DFT results

| Compound | Symmetry | Case | experimental value | Method | Remark | Result |
|---|---|---|---|---|---|---|
| Hf2MoHg (001) | P4/mmm, tetragonal | - | - | the study of adsorption in HSE06 (starting from r2SCAN's structures) | - | HSE06 ΔE_ads(H) -0.888 eV |
| Zr6FeBi2 | P-62m | - | - | LDA | - | cell volume per atom 20.9 Å^3/atom |
| CuZn8Ta15N32 (100) | C2, monoclinic | - | - | r²SCAN | may be polar | surface energy γ 1.25 J m⁻² |
| Ti4As2O11 | C2/c, monoclinic | - | - | HSE06 with spin-orbit coupling where it matters, over all directions | - | average electron effective mass 1.44 mₑ |
| wurtzite-stannite copper cadmium germanium sulfide | Pmn21, orthorhombic | - | - | r²SCAN | - | G 30 GPa; E 79 GPa |
| SnTe3 (001) | P4/mmm, tetragonal | - | - | r2SCAN+rVV10 | - | surface energy γ 0.32 J m⁻² |
| Be35PdO36 | Cm, monoclinic | - | - | r²SCAN | - | cell volume per atom 7.0 Å^3/atom |
| Gd5Y3O12 | I212121, orthorhombic | - | - | r²SCAN | - | volumetric mass density 6.69 g cm⁻³; energy above the convex hull of competing phases 0 meV atom⁻¹; energy of cohesion 7.11 eV per atom |
| Co14Al | P42/mnm, tetragonal | - | - | r²SCAN | - | ΔH_f 0.02 eV per atom |
| BiTh2N2 (105) | I4/mmm, tetragonal | - | - | r²SCAN | - | surface energy γ 0.99 J m⁻² |
| TiTaSnC | P63mc, hexagonal | - | - | r²SCAN | - | elongation of the equilibrium morphology 1.17; ECS flatness 1; fractional area of the dominant set of symmetry-equivalent faces on the Wulff polyhedron 48 %; Wulff-averaged surface energy 1.64 J m⁻²; energy of formation for a particle 5 nanometres in size -0.412 eV per atom; sphericity (Wulff construction) 0.93 |
| SrPd2Ga5 (103) | Immm, orthorhombic | - | - | r²SCAN | - | r²SCAN ΔE_ads(C) 3.085 eV |
| wurtzite-stannite Cu2MgSiSe4 | - | - | - | DD-r2SCANH with spin-orbit coupling | - | calculated energy gap 2.28 eV |
| Y3Co2Ge4 | C2/m | - | - | r²SCAN | - | surface energy of the most stable facet and termination 0.98 J m⁻² |
| BiAsSe | Pnma, orthorhombic | - | - | r2SCAN+rVV10 | - | volumetric mass density 7.60 g cm⁻³; energy above the convex hull of competing phases 62 meV atom⁻¹; energy of cohesion 2.96 eV per atom; electronic density of states at the Fermi level N(E_F) 0.02 per eV per atom |
| Cd2ZnTe3 (010) | Cc, monoclinic | - | - | RPBE | relaxed again to a volume 10% larger than its try's | ΔE_H (RPBE) 1.69 eV |
| Ti2Ni3Ge (11-22) | P63/mmc, hexagonal | - | - | r²SCAN | - | WF 4.32 eV |
| Fe3Pd2 | I4/mmm | - | - | r²SCAN | - | cell volume per atom 13.4 Å^3/atom |
| MgHf2N3 | P-3m1, trigonal | - | - | r²SCAN | - | bulk modulus B 220 GPa |
| ordered Hg0.25Cd0.75Te | I-42m, tetragonal | - | Hg0.25Cd0.75Te (alloy, F-43m): optical gap = 1.03 eV (film, electrodeposited, annealed at 300 C, optical absorption), optical gap = 1.15 eV (film, electrodeposited as x = 0.72, annealed at 300 C with Hg loss, optical absorption) | HSE06 | - | calculated E_g^dir 1.14 eV; calculated E_g (with SOC) 0.84 eV |
| Pd2AuBi | P4/mmm, tetragonal | - | - | r2SCAN+rVV10 | - | magnetization M 0.00 μB per atom |
| LiAg2Al | Fm-3m, cubic | - | volume = 15.74 Å³/atom (diffraction) | r2SCAN+rVV10 | - | cell volume per atom 15.3 Å^3/atom |
| Ca23ZnZr4O32 | Amm2 | - | - | r2SCAN0 | - | ΔH_f -3.28 eV per atom |
| Cu5Cr2O10 | P-1, triclinic | - | - | r2SCAN+U | - | magnetization M 0.00 μB per atom |
| ZnAlSbTe | R3m, rhombohedral | - | - | r2SCAN+rVV10 | - | ΔH_f -0.25 eV per atom |
| LiLa4NiO8 | Cmmm | - | - | r²SCAN | - | bulk modulus B 149 GPa |
| strontium iodide (121) | Pbca, orthorhombic | - | - | r²SCAN | - | surface energy γ 0.17 J m⁻² |
| CdSn2As2 | R-3m, rhombohedral | - | - | r2SCAN+rVV10 | - | elongation of the equilibrium morphology 1; ECS flatness 1.222; fractional area of the dominant set of symmetry-equivalent faces on the Wulff polyhedron 28 %; Wulff-averaged surface energy 0.60 J m⁻²; energy of formation for a particle 5 nanometres in size 0.011 eV per atom; sphericity (Wulff construction) 0.94 |
| lanthanum cobalt oxyphosphide | P4/nmm, tetragonal | double counting: fixed, kelvin: 600 | - | r2SCAN+DMFT at 600 K with a fixed double counting | - | smaller of the magnetic-ion shares of the valence and conduction band edge states in DMFT, taken as 0 when no gap exists or a wide band sets it 0.00 % |
| Ca3Ga2N4 | I41/acd | - | - | the study of doping limits (r2SCAN, against HSE06's band edges) | - | p-type pinning level E_pin − E_VBM 0.87 eV; CBM energy minus n-type Fermi-level pinning energy 0.99 eV; lesser of the p-type doping limit above E_V and the n-type doping limit below E_C 0.87 eV |
| Rb2SrV4O12 | P4/nbm, tetragonal | - | - | r2SCAN+U | - | calculated E_g^dir 3.24 eV |
| Ir7MoN16 | P1, triclinic | - | - | HSEsol | - | volumetric mass density 12.91 g cm⁻³; energy above the convex hull of competing phases 290 meV atom⁻¹ |